Calculated properties

formula; symmetry; system; lab value; theory; remark; result
PtTe; R-3m; Sb substituting for Te, 12.5% Sb; -; PBE+D3(BJ); -; density of states within about 0.4 eV of the Fermi level 0.454 states/eV per atom
W3MoTe8; Pm; As substituting for Te (site 8 of 8), 1 in 16; -; PBE+D3(BJ); -; density of states within about 0.4 eV of the Fermi level 0.308 states/eV per atom
ordered Si₀.₅Ge₀.₅; P3̄m1; point defect As_Ge (next to 4 Si), sublattice concentration 1/16; -; GGA-PBEsol; -; substitution energy 0.45 eV
Ru₂Si; Pnma; -; -; r²SCAN; -; volume 13.0 Å³/atom
ordered Sc₀.₅In₀.₅N (112̄0) surface; P3m1; film 3.6 angstroms in thickness; -; B3LYP+D3(BJ)-ATM; -; calculated band gap 2.79 eV
ScCu2; I4/mmm; Ag substituting for Cu, 1 in 18; -; GGA-PBE; -; substitution energy 0.11 eV
rhombohedral bismuth (112̄0) surface; R3̄m; film 4.5 angstroms in thickness; -; GGA-PBEsol; -; "mean distance to the nearest neighbour 3.027 Å; distance between the film's outermost nuclei 1.931 Å; shortest distance between two atoms 3.027 Å"
Hf₂Zr₂CN₃ (112̄0) surface; P3̄m1; film 7.9 angstroms in thickness; -; LDA; -; density of states within about 0.2 eV of the Fermi level 0.554 states/eV per atom
AgBiBa₆N₂; P6̄m2; -; -; WC; doubtful; density of states within about 0.4 eV of the Fermi level 0.532 states/eV per atom
Ba₂Pd₄Bi₃As; I4mm; -; -; r²SCAN; -; "density 8.769 g/cm³; mean distance to the nearest neighbour 2.832 Å; lattice constant a 6.470 Å; lattice constant c 12.69 Å; mean distance from As to its 6 nearest neighbours 2.770 Å; mean distance from Bi to its 6 nearest neighbours 2.925 Å"
In₂GaAlP₂As₂; Pm; -; -; PBE0@PBE; -; calculated band gap 1.81 eV
Y3Sc2InN6; -; (010) film, about 7 Å thick ({110} on the underlying tetragonal axes), with La for the outermost Y; -; r²SCAN; -; ionization potential 2.06 eV
Hf₃TaTi₄Si₈; Pm; neutral point defect V_Ti (site 3 of 4), 32 atoms/cell; -; LAK; -; density of states within about 0.4 eV of the Fermi level 0.356 states/eV per atom
lonsdaleite (carbon); P6₃/mmc; (101̄1) surface plane, 8.7 Å film with H-terminated surfaces; -; GGA-PBE; -; ionization potential 3.29 eV
CaMg₂Sb₂ (0001) surface; P3̄m1; film 15.2 angstroms in thickness; -; HSE06@PBE; -; electron affinity 2.37 eV
Hf₂TiN₃; P3̄m1; neutral point defect V_Ti, 48 atoms/cell; -; GGA-PBE; -; density of states within about 0.4 eV of the Fermi level 0.326 states/eV per atom
TiTaAl₄; Amm2; -; -; GGA-PBE; -; "lattice constant a 4.002 Å; lattice constant b 3.932 Å; lattice constant c 12.25 Å"
MgZn3O4; P3m1; (11-20) surface, 4.9 Å film; -; GGA-PBEsol; -; electron affinity 3.97 eV
TiTaNb₂N₄; P3m1; point defect Bi_Ta, sublattice concentration 1/4; -; GGA-PBE; -; density of states within about 0.4 eV of the Fermi level 0.324 states/eV per atom
strontium hydride chloride; P4/nmm; -; volume = 19.55 Å³/atom (diffraction); GGA-PBE; -; volume 20.0 Å³/atom
PtSi₄; P4/nbm; neutral point defect V_Pt, 40 atoms/cell; -; GGA-PBE; -; density of states within about 0.4 eV of the Fermi level 0.380 states/eV per atom
iridium; -; neutral point defect V_Ir, 36-atom host supercell, chemical potentials taken from the elemental phases; Ir (Fm-3m): vacancy formation energy = 1.97 eV; r²SCAN; -; formation energy 1.64 eV
delafossite PdCoO₂; -; -; -; CHGNet 0.3.0 (machine-learned potential); -; volume 10.8 Å³/atom
Fe₃Al₂Si₃; P1̄; -; a = 4.651, b = 6.326, c = 7.499 Å (X-ray diffraction, on the paper's own axes); GGA-PBEsol; -; "lattice constant a 4.563 Å; lattice constant b 6.267 Å; lattice constant c 7.389 Å"